1. NiPd4In in Cmmm, at 1.5 GPa: HISS (remark: doubtful: it relaxed to a cell whose proportions differ from the given one's by over 8%) volume 15 Å³/atom
2. MnHgBr₆ in C2/m: PBEsol+DMFT max. long-lived d moment (PM state) 3.433 μ_B, highest instantaneous on-site magnetic moment of the d electrons 3.634 μ_B
3. Ni₃CoPt₄Mn in Imm2: DFT (PBEsol) magnetic moment 0.9 μB per atom
4. Sr3Cr2S8 in R-3m: DFT (PBEsol) heat of formation -1.2 eV per atom
5. C₆H₄BrNO in P2₁: r²SCAN+D3(BJ) unit cell dimension a 7.451 Å, lattice parameter b 3.828 Å, lattice parameter c 11.29 Å, ρ_calc 2.002 g/cm³, mean nearest-neighbour distance 1.213 Å, β angle of the conventional unit cell 106.6 degrees [observed: a = 6.436, b = 3.837, c = 12.878 Å (single crystal, 100 K, single-crystal diffraction, on the paper's own axes)]
6. C₃₄H₄₄ in P1̄, 1 GPa: HSE06+D3 electron effective mass 3.34 m_0
7. CoPdInSb in Pmn21: DFT (PBEsol) N(E) within ~0.2 eV of E_F 0.503 states/eV per atom
8. NiCo₂Fe₅ in I4/mmm: SevenNet-0 (machine-learned potential) volume 11 Å³/atom
9. Li3YAs2 in P-3m1, on the lattice of Li3AcAs2: DFT (PBEsol) orientationally averaged effective hole mass (harmonic average) 0.279 m_0
10. Fe₃Ti₅ in Cmmm: DFT (PBEsol) (remark: without LO-TO splitting) highest Γ-point phonon frequency 332 cm-1
11. Cd₃Mg₂SeSTe₃ in C222₁: DFT (r2SCAN) heat of formation -0.8 eV per atom
12. Ge₃As₂Sb in C2/m, biaxial ε_∥ = +3%, (001) plane: r²SCAN+D3(BJ) theoretical band gap 0.3 eV
13. AlW₄Ta₅ in P4/mmm: rMS-RPBEl volume 17 Å³/atom
14. Cu₂AgO₄ in Imma, biaxial ε_∥ = -0.5%, (010) plane: DFT (PBEsol) volume 12 Å³/atom
15. CaMgC2N4 in R-3m: hybrid DFT (HSE06) electron effective mass 0.76 m_0
16. Mg2MoO5 in C2: hybrid DFT (HSE06) ρ_calc 3.894 g/cm³, mean nearest-neighbour distance 1.873 Å, unit cell dimension a 10.04 Å, lattice parameter b 3.910 Å, lattice parameter c 6.137 Å, β angle of the conventional unit cell 127.3 degrees
17. rock salt calcium oxide in Fm3̄m, biaxial ε_∥ = -3.6%, (110) plane: DFT (PBEsol) electron effective mass 0.53 m_0 [observed: unstrained CaO (phase not stated): electron mass 0.5 m_e (700 K, Hall mobility)]
18. AuRhO2 in P63/mmc: DFT-LDA volume 12 Å³/atom
19. NiPt₂Rh₃ in C2/m: DFT (r2SCAN) ρ_calc 15.07 g/cm³, mean nearest-neighbour distance 2.646 Å, unit cell dimension a 11.71 Å, lattice parameter b 2.710 Å, lattice parameter c 5.397 Å, β angle of the conventional unit cell 102.7 degrees
20. Al₂CuCoRu₂Ti₂ in I4̄: DFT (PBEsol) heat of formation -0.6 eV per atom
21. CFN in I4mm, at 2 GPa: PBEsol+D3(BJ) theoretical band gap 6.4 eV
22. Cd₂Mg₂S₃Se in Pmm2: DFT (r2SCAN) median optical transition energy E_med 6.639 eV
23. Fe₃Cr in Pmmn: DFT (PBEsol) (remark: without LO-TO splitting) highest Γ-point phonon frequency 308 cm-1
24. tin telluride in P6₃/mmc, at the lattice parameters of PbTe: DFT (PBEsol) bulk modulus B_0 32 GPa [observed: unstrained SnTe (NaCl type, Fm-3m): bulk modulus 42 GPa (mean cation polyhedral modulus, equals crystal's by symmetry)]